DFT results

[DFT (PBEsol)] Mg4Hf4SbAs3 (Amm2): V/N = 20.4 Å^3/atom
[DFT (PBEsol)] Sr2PdAuZn2 (Pmc2_1): V/N = 22.2 Å^3/atom
[SevenNet-0 (machine-learned potential)] Ca2Mg2Cu (R-3m): V/N = 25.7 Å^3/atom
[DFT (PBEsol)] Pt4Pd3Sb (I4/mmm): V/N = 15.4 Å^3/atom
[DFT (PBEsol)] Sr3CaIr2Au2In8 (Cm): V/N = 23.7 Å^3/atom
[MACE-MPA-0 (machine-learned potential)] BaEuTi2O5 (I4mm): V/N = 14.1 Å^3/atom
[WC] SnSO5 (C2/c): V/N = 13.3 Å^3/atom
[DFT (PBEsol)] Ti6InGaO2 (Amm2): V/N = 13.9 Å^3/atom
[SevenNet-0 (machine-learned potential)] Mg2ZnCd2O5 (Cm): V/N = 14.1 Å^3/atom
[r2SCAN meta-GGA] Hf6C3O2 (C2/m): V/N = 13.2 Å^3/atom
[r2SCAN meta-GGA] Ta2MoPt (P4/mmm): V/N = 16.7 Å^3/atom
[PET-OMAD-S (machine-learned potential)] CaMgZn2Se4 (Amm2): V/N = 27.4 Å^3/atom
[MACE-MPA-0 (machine-learned potential)] MgLa2FeS6 (R-3): V/N = 20.4 Å^3/atom
[r2SCAN meta-GGA] ordered CdS0.25Se0.75 (C2/m): V/N = 22.3 Å^3/atom
[rVV10] TaWMo3S10 (Cm): V/N = 18.7 Å^3/atom
[r2SCAN meta-GGA] delafossite AgAlO2 (R-3m): V/N = 11.0 Å^3/atom [observed: AgAlO2 (P63/mmc): volume 11.09 Å³/atom (diffraction)]